DFT results

Q: What does PET-MAD-S 1.6 (machine-learned potential) give for hexagonal TiWCP [P-6m2]?
A: The formation enthalpy is -0.7 eV/atom.

Task: estimate the r2SCAN+rVV10 result for BaSrZr2O6 [P4/mmm] (+1.8% shear strain between [100] and [001]) (remark: doubtful: the result may have an error that comes from the set-up or the analysis).
Answer: electron effective mass m* 0.52 m0

Task: estimate the PBE result for tetragonal NdTiO2S [P4/mmm].
Answer: mass density 5.602 g cm⁻³, mean nearest-neighbour (NN) spacing 2.235 Å, unit cell dimension a 3.972 Å, c 4.812 Å and average nearest-neighbor distance at the 12-coordinate Nd site 3.016 Å

Task: estimate the r²SCAN result for AlN [F-43m].
Answer: volume 10 Å³/atom
When AlN (P63mc) is measured, the volume is 10.43 Å³/atom (diffraction).

Q: What does optB88-vdW give for trigonal InAl2N2As [P3m1]?
A: The volume is 16 Å³/atom.

Q: What does MACE-MPA-0 (machine-learned potential) give for MgSnAs2 [R3m]?
A: The volume is 29 Å³/atom.

Task: estimate the PBE0 result for orthorhombic ordered Ge0.5Sn0.5O2 [Cmmm].
Answer: calculated smallest direct gap 2.796 eV

Task: estimate the PBEsol result for a freestanding sheet of Ta2PdSe6 (tantalum palladium selenide).
Answer: electron work function 5.1 eV